Simulation summary

NiPS$_{3}$ (nickel hexathiohypodiphosphate) (C2/m)
functional: MACE-MPA-0+D3(BJ) (machine-learned potential)
atomic volume: 18.1 Å3/atom

In4PAs3 (R3m)
functional: GFN1-xTB (tight binding)
modulus of rigidity (Hill average): 15.69 GPa
Hill-averaged Young's modulus: 43.05 GPa
single-crystal elastic constant C11: 80.75 GPa
single-crystal elastic constant C12: 45.68 GPa
single-crystal elastic constant C13: 40.90 GPa
single-crystal elastic constant C33: 86.87 GPa

SeBr (selenium(I) bromide) (Aea2), -0.8% biaxial strain in the (010) plane
functional: HSE06@PBE
computed minimum direct band gap: 2.150 eV

Ti2IrPdSi4 (Pm), -1.5% biaxial strain in the (001) plane
functional: DFT (PBE)
density of states N(E) averaged over approximately E$_{F}$ ± 0.2 eV: 0.585 states/eV per atom
strain-induced change in total energy: 2.343 meV/atom
direction-averaged in-plane stress σ$_{ip}$ (positive for tension): -1.540 GPa

PtNiGa$_{2}$ (P4/mmm)
functional: AM05
density of states N(E) averaged over approximately E$_{F}$ ± 0.2 eV: 0.456 states/eV per atom
Fermi velocity averaged over the Fermi surface: 6.418 10⁵ m/s

orthorhombic zinc germanium dinitride, +2.4% biaxial strain in the (010) plane
functional: HSE06@PBE
computed E$_{gap}$: 2.65 eV
experimental value: unstrained ZnGeN2 (beta-NaFeO2-type orthorhombic, Pna21): band gap 3.4 eV (powder, UV-vis diffuse reflectance)

Ba$_{2}$TiSnO$_{6}$ (P4mm), -1% biaxial strain in the (001) plane
functional: DFT (PBE)
strain-induced change in total energy: 2.673 meV/atom
direction-averaged in-plane stress σ$_{ip}$ (positive for tension): -2.936 GPa

Mo$_{4}$SSe$_{7}$ (P3m1), -2% biaxial strain in the (0001) plane
functional: GFN1-xTB (tight binding)
m$_{h}$* (harmonic average over directions): 1.609 m0

Y$_{3}$Sc$_{3}$FeSb$_{2}$ (Amm2), -1% uniaxial strain along [010]
functional: DFT (r2SCAN)
atomic volume: 24.3 Å3/atom

Sc4InN5 (I4/m), +2% biaxial strain in the (001) plane
functional: DFT (r2SCAN)
computed minimum direct band gap: 1.951 eV

TaNbCo4 (R-3m), no spin
functional: DFT (LDA)
remark: doubtful: it includes the strain energy of another functional's geometry
energy relative to the ferromagnetically initialized state: -0.77 meV per Co atom

HfZrC2 (P4/mmm)
functional: DFT (PBE)
remark: doubtful: it includes the strain energy of another functional's geometry
ΔE relative to the R-3m configuration: 0.962 meV/atom

Pb$_{3}$ZrTi$_{2}$O$_{9}$ (Cm)
functional: DFT (LDA)
CBM effective mass: 0.79 m0

Au$_{2}$CuIn (P3m1)
functional: PET-MAD-S 1.6 (machine-learned potential)
formation energy from the elements: 0.06 eV per atom

Co$_{2}$PdFe (P2$_{1}$/m), -1.5% biaxial strain in the (001) plane
functional: DFT (PBEsol)
a-axis length: 5.081 Å
cell length b: 2.555 Å
cell parameter along the c axis: 7.641 Å
crystallographic density D$_{x}$: 9.931 g cm⁻³
average distance from each atom to its closest neighbor: 2.465 Å
minimum distance from Fe to its nearest neighbors: 2.459 Å

TiMn$_{2}$ (P6$_{3}$/mmc), +2.4% biaxial strain in the (0001) plane, other dimensions held
functional: DFT (PBE)
total magnetic moment per atom: 0.36 μB/atom